DFT results

cubic KPbTa2O6 (Fm-3m)
functional: DFT-PBEsol
cell volume per atom: 12.9 Å3/atom

tetragonal ordered CuGa0.5Al0.5S2 (I-4), +3% uniaxial strain along [110]
functional: SevenNet-0+D3(BJ) (machine-learned potential)
cell volume per atom: 18.3 Å3/atom

Sc3P2Bi (P63/mmc)
functional: PET-OMat-S (machine-learned potential)
cell volume per atom: 21.3 Å3/atom

Na3FeO4 (I4/mmm)
functional: DFT (r2SCAN)
remark: not the ground state
cell volume per atom: 12.9 Å3/atom

Sr2PdO3 (Immm)
functional: MACE-MPA-0 (machine-learned potential)
cell volume per atom: 15.6 Å3/atom
experiment: volume = 15.10 Å³/atom (diffraction)

hexagonal Ca2AgAuAs2 (P-6m2)
functional: DFT-PBEsol
cell volume per atom: 21.7 Å3/atom

rhombohedral SrPdF6 (R-3)
functional: DFT-PBEsol
cell volume per atom: 15.3 Å3/atom

orthorhombic MoP2 (Cmc21), at 9 GPa
functional: hybrid DFT (HSE06)
cell volume per atom: 13.8 Å3/atom

trigonal V2Pt3S4Se6 (P3m1), -1.5% biaxial strain in the (0001) plane
functional: r2SCAN+D3(BJ)
cell volume per atom: 20.0 Å3/atom

Ge-III, -0.5% biaxial strain in the (001) plane
functional: r2SCAN+rVV10
cell volume per atom: 20.6 Å3/atom
experiment: unstrained Ge (P43212): volume = 20.45 Å³/atom (diffraction)

trigonal La2Au6Al (P-3m1), -0.8% uniaxial strain along [0001]
functional: MACE-MPA-0 (machine-learned potential)
cell volume per atom: 22.2 Å3/atom

triclinic C14N2H6SeS (P1)
functional: r2SCAN+D4
cell volume per atom: 11.5 Å3/atom

orthorhombic Ta6VFe (Pmmm)
functional: PET-OMat-S (machine-learned potential)
cell volume per atom: 16.7 Å3/atom

W18O49 (P2/m)
functional: r2SCAN+SOC
cell volume per atom: 13.2 Å3/atom
experiment: volume = 13.16 Å³/atom (diffraction)

hexagonal Fe2Ag3Ge (P63/mmc)
functional: DFT (r2SCAN)
cell volume per atom: 16.7 Å3/atom

tetragonal CoCu3Sn4 (P4/mmm)
functional: MACE-MPA-0 (machine-learned potential)
remark: doubtful: it relaxed to a cell whose proportions differ from the given one's by over 8%
cell volume per atom: 18.3 Å3/atom